Simulation summary

FeCa<sub>2</sub>H<sub>6</sub> (space group No. 225) was studied in GGA-PBE, where its calculated energy gap equals 1.43 eV.

A sheet of MoReS4 (-3% biaxial strain in its plane) was studied in DFT-LDA, where its calculated energy gap equals 0.00 eV.

Li2VNbS6 (space group R3) was studied in GGA-PBE, where its calculated energy gap equals 0.54 eV.

Within HSEsol, TiSiO4 (space group C2) is found to have a calculated energy gap of 5.38 eV.

MgCl<sub>2</sub> (space group No. 51) was studied in GW (G0W0@PBE), where its calculated energy gap equals 7.05 eV. Experiment gives MgCl2 (R-3m) a band gap of 9.2 eV.

Within HSE06@PBE, MoSSe (space group No. 187) is found to have a calculated energy gap of 1.15 eV. In the lab, MoSSe (P3m1) shows an optical gap of 1.78 eV (film, 1 layer, 0 K, photoluminescence of the neutral exciton).

Within HSE06 hybrid DFT, a two-dimensional crystal of GeSc<sub>2</sub>Se<sub>4</sub> (biaxial in-plane strain ε = +1.5%) is found to have a calculated energy gap of 0.45 eV.

Within HSE06@PBE, LiInH<sub>2</sub>F<sub>2</sub> (space group No. 160) (at a pressure of 8 GPa) is found to have a calculated energy gap of 3.23 eV.

Within GFN1-xTB (tight binding), PbSi<sub>2</sub>N<sub>4</sub> (space group No. 9) (in the unit cell of GeSi<sub>2</sub>N<sub>4</sub>) is found to have a calculated energy gap of 3.06 eV.

rock-salt LiI (at a pressure of 2 GPa) was studied in GW (G0W0@PBE), where its calculated energy gap equals 5.96 eV. In the lab, LiI (rock salt, Fm-3m) at ambient pressure shows a band gap of 6.1 eV (mostly low-temperature values).

Within HSE06@PBE, Ta<sub>2</sub>NaKO<sub>6</sub> (space group No. 123) is found to have a calculated energy gap of 3.96 eV.

Within GGA-PBE, β′-CdAg is found to have a calculated energy gap of 0.00 eV. Measurements on it find a band gap of 0 eV (metallic, no gap).